Computed values

SevenNet-l3i5 (machine-learned potential) predicts that O4PbSr2 (I4/mmm) has a Voigt–Reuss–Hill shear modulus of 46.02 GPa, an E_Hill of 119.1 GPa, an elastic tensor component C11 of 169.2 GPa, an elastic tensor component C12 of 38.24 GPa, an elastic tensor component C13 of 65.23 GPa and an elastic tensor component C33 of 198.4 GPa. DFT (LDA) predicts that AsAuSr2 (R3m) has an elastic Debye temperature θD of 174.6 K. PBEsol+DMFT gives C49 TiSi2 (Cmcm) (+1% biaxial strain in the (100) plane) a largest paramagnetic-state d-shell local moment at long times of 0.025 Bohr magnetons, a largest unscreened (instantaneous) d-shell local moment of 1.633 Bohr magnetons and a quasiparticle mass enhancement 1/Z of 1.105. r2SCAN+D3(BJ) gives ordered GeS0.5Se1.5 (Cm) ((001)-plane biaxial strain: -3.6%) (remark: without LO-TO splitting) a highest optical phonon frequency at Γ of 422 cm-1. DFT-r2SCAN gives Fr2AgBiBr6 (Fm-3m) an electron band mass of 0.29 m₀. DFT-r2SCAN gives ordered MgSi0.5Ge0.5P0.5Sb1.5 (P1) a formation energy of -0.19 eV atom⁻¹. DFT-PBEsol gives ClCs2F3Pd (Amm2) a Voigt–Reuss–Hill shear modulus of 8.60 GPa, an E_Hill of 21.96 GPa, a Poisson's ratio (Voigt–Reuss–Hill average) of 0.277, a longitudinal wave speed cL in a polycrystal of 2.545 km/s and a shear sound speed (polycrystalline) of 1.414 km/s. DFT (LDA) gives In3AsS2 (Immm) a cell volume per atom of 21.4 A^3/atom. optB88-vdW gives Ag5MgSr (I-4m2) (+1.5% uniaxial strain parallel to [001]) a density of states within about 0.2 eV of the Fermi energy of 0.383 states/eV per atom. DFT-PBEsol gives ordered Mg0.4Cd0.4Zn0.2Se (I-4m2) an elastic tensor component C13 of 45.57 GPa, an elastic tensor component C33 of 65.77 GPa, an elastic tensor component C44 of 23.31 GPa, a Poisson's ratio (Voigt–Reuss–Hill average) of 0.355, a longitudinal wave speed cL in a polycrystal of 3.998 km/s and a shear sound speed (polycrystalline) of 1.897 km/s. PET-OMat-S (machine-learned potential) predicts that AuZnZr2 (I4/mmm) has a formation energy of -0.39 eV atom⁻¹. As measured, unstrained FeLaO3 (Pnma) has a volume of 12.10 Å³/atom (50 K, diffraction). MACE-MPA-0 (machine-learned potential) predicts that rhombohedral FeLaO3 ((0001)-plane biaxial strain: -2.4%) has a cell volume per atom of 12.2 A^3/atom. DFT-PBEsol predicts that BaCu2GeS3Se (P1) has a cell volume per atom of 22.2 A^3/atom. DFT-PBEsol gives AgAl2NaS2Te2 (C2) a B0 of 37 GPa. DFT-PBEsol gives As3Ga2In4P3 (P3m1) (P = 1 GPa) (remark: doubtful: differences from other cells or methods may come from unequal k-meshes, smearings or other settings; without LO-TO splitting) a highest optical phonon frequency at Γ of 359 cm-1. optB86b-vdW predicts that BaAuZn3 (I4mm) has a formation energy of -0.38 eV atom⁻¹. PBEsol+DMFT predicts that MgNi2Ta (P4/mmm) has a largest paramagnetic-state d-shell local moment at long times of 0.057 Bohr magnetons, a largest unscreened (instantaneous) d-shell local moment of 1.014 Bohr magnetons and a quasiparticle mass enhancement 1/Z of 1.162. DFT-r2SCAN gives AgHg2GaTe4 (I-42m) (remark: doubtful: the gap is so narrow that the bands may be crossed or inverted) a theoretical band gap of 0.14 eV. DFT-HSE06 predicts that CsLi2Sb (Fm-3m) (remark: doubtful: the cell is unstable against strain in DFT) has an elastic tensor component C11 of 60.14 GPa, an elastic tensor component C12 of 4.14 GPa and an elastic tensor component C44 of -16.46 GPa. DFT-HSE06 gives MnNi3S4 (P-43m) (remark: without LO-TO splitting) a highest optical phonon frequency at Γ of 450 cm-1. MACE-MPA-0 (machine-learned potential) gives ordered NaAlS1.5Te0.5 (C2) a cell volume per atom of 25.4 A^3/atom. When AlCuS2 (I-42d) is measured, the volume is 18.38 Å³/atom (diffraction). DFT-r2SCAN gives chalcopyrite AlCuS2 (I-42d) a cell volume per atom of 18.4 A^3/atom. PBE0 predicts that AuF6Fe (R-3) has a cell volume per atom of 14.4 A^3/atom. DFT-r2SCAN gives Ti3AlCo4 (Im-3m) a crystallographic density Dx of 6.573 g/cm3, a ⟨dNN⟩ of 2.554 angstrom, an a-axis length of 5.899 angstrom, an average distance between Ti and its 8 nearest neighbours of 2.554 angstrom and an average distance between Al and its 8 nearest neighbours of 2.554 angstrom.